crystal  space group  system  theory  remark  result  observed
Cd4SnTe5  R-3m  -  DFT (PBEsol)  -  density of states within about 0.2 eV of the Fermi energy 0.222 states/eV per atom; VRH shear modulus G 25.14 GPa; Young's modulus (Voigt–Reuss–Hill average) 65.32 GPa; c11 86.83 GPa; c12 36.32 GPa; c13 39.66 GPa  -
NbW4Mo  C2/m  +3% uniaxial strain along [010]  r2SCAN meta-GGA  without LO-TO splitting  highest optical phonon frequency at Γ 271 cm⁻¹  -
Pb4HgSe3Te2  R3m  -  TASK  doubtful: the cells may differ in a second way, such as a distortion that only some of them made, so their differences needn't come from the stated change  theoretical energy band gap 1.00 eV  -
tetragonal PbZrO₄  No. 109  -  GW (G0W0 from HSE06)  -  theoretical lowest direct bandgap 2.390 eV  -
rhombohedral Pt₃Ru₂  No. 166  ε_biax = +1.6% in the (0001) plane  r2SCAN meta-GGA  -  out-of-plane strain normal to (0001) -1.212 %  -
monoclinic LiO₈  No. 8  strained +3% in shear between [010] and [100]  r2SCAN+D3(BJ)  -  density of states within about 0.2 eV of the Fermi energy 0.283 states/eV per atom  -
monoclinic AlAgSTe  No. 9  -  PET-MAD-S 1.6 (machine-learned potential)  -  incompressibility 52 GPa  -
trigonal ordered InAs₀.₂₅Sb₀.₇₅  No. 156  -  BEEF-vdW  -  cell volume per atom 35.6 Å3/atom  -
monoclinic SnInI₂Br  No. 8  -  DFT (PBEsol)  -  theoretical lowest direct bandgap 1.158 eV  -
beta′-MoO₃  No. 14  ε_biax = +1% in the (001) plane  DFT (PBEsol)  -  min. optical phonon freq. at Γ (imag. as negative) -66.64 cm⁻¹  -
hexagonal AgRbS  No. 194  -  vdW-DF3-opt2  -  min. optical phonon freq. at Γ (imag. as negative) 52.16 cm⁻¹  -
rhombohedral Sb₂Se₂Te  No. 166  ε_[112̄0] = -3%, uniaxial  r2SCAN+D3(BJ)  without LO-TO splitting  highest optical phonon frequency at Γ 202 cm⁻¹  -
monoclinic GaSeF  No. 12  -  rVV10  -  formation energy -1.42 eV per atom  -
cubic MnYF₆  No. 225  -  r2SCAN meta-GGA  -  cell volume per atom 17.1 Å3/atom  -
rhombohedral In₅Ga₂P₃Bi₄  No. 160  -  DFT (PBEsol)  -  min. optical phonon freq. at Γ (imag. as negative) 14.92 cm⁻¹  -
BaSrCu2Zn2  P-3m1  -  DFT-LDA  -  theoretical energy band gap 0.00 eV  -
monoclinic SnCuLuS₃  No. 11  -  HSE06 hybrid DFT  -  theoretical energy band gap 2.01 eV  -
triclinic ordered SnS₁.₅Se₀.₅  No. 2  ε_biax = -0.8% in the (100) plane  r2SCAN+D3(BJ)  without LO-TO splitting  highest optical phonon frequency at Γ 337 cm⁻¹  -
hexagonal ScMg₃  No. 194  -  r2SCAN meta-GGA  -  density of states within about 0.2 eV of the Fermi energy 0.882 states/eV per atom  -
zinc-blende BP  F-43m  +1.5% shear strain between [001] and [110]  PET-OMat-S (machine-learned potential)  -  direction-averaged lattice contribution to the thermal conductivity at 300 K 419.7 W/mK; isotopically pure lattice thermal conductivity κ_pure at 300 K, averaged over x, y and z 469.2 W/mK  unstrained BP (F-43m): thermal conductivity = 490 W/(m K) (295 K, time-domain thermoreflectance)
orthorhombic NaNO₂  No. 38  -  HSE06 hybrid DFT  -  formation energy -0.80 eV per atom  NaNO2 (II): formation enthalpy = -85.9 kcal/mol
YCd2  P6/mmm  -  PET-OMat-S (machine-learned potential)  -  cell volume per atom 24.9 Å3/atom  YCd2 (P-3m1): volume = 24.09 Å³/atom (diffraction)
cubic RhNb  No. 221  -  RPA@PBEsol  doubtful: it includes the strain energy of another functional's geometry  formation energy -0.21 eV per atom  -
SrAl2S4  Cccm  -  AM05  doubtful: it includes the strain energy of another functional's geometry  formation energy -1.39 eV per atom  -